Calculated properties

RPBE gives rhombohedral NdAlO3 (neodymium aluminum oxide) in R-3c a volume of 11.2 Å³/atom. Experimentally, it has a volume of 10.69 Å³/atom (diffraction).
r²SCANh predicts that orthorhombic GdPt in Pnma has a volume of 22.6 Å³/atom. Experiment gives it a volume of 22.25 Å³/atom (diffraction).